TlBiSTe (space group #160), in the KBiSTe lattice by r²SCAN => calculated smallest direct gap 0.833 eV
Cu3PS4 (space group #121) by evGW0@r²SCAN => calculated smallest direct gap 1.967 eV
Sc2O2ClI (space group P4mm) by GGA-PBEsol => formation energy -2.8 eV per atom
RbLiSe (space group #129), in the KLiSe lattice by LDA => bulk modulus 42 GPa
Sb3AlN3P (space group #156) by HSE12 => density of states within about 0.2 eV of the Fermi level 0.080 states/eV per atom
BaWO3 (space group Pm-3m) by HSE => volume 13 Å³ per atom
CuInSe2 (space group P-4m2) by rSCAN => volume 25 Å³ per atom [measured: CuInSe2 (I-42d): volume 24.24 Å³/atom (diffraction)]
AgAlSe2 (space group P3m1) by r²SCAN => volume 21 Å³ per atom [measured: AgAlSe2 (I-42d): volume 23.83 Å³/atom (diffraction)]
B19 VPt (space group #51) by MEAM (force field) => volume 14 Å³ per atom [measured: VPt (P4/mmm): volume 14.08 Å³/atom (diffraction)]
KNa2SbO4 (space group #121) by GGA-PBEsol => formation energy -1.6 eV per atom
RbKSe5 (space group #8) by PET-OMat-S (machine-learned potential) => lowest optical phonon at the zone centre (negative if imaginary) 37.07 cm⁻¹
Gd3GaO6 (space group #8) by HSE => mean electron effective mass 0.43 electron masses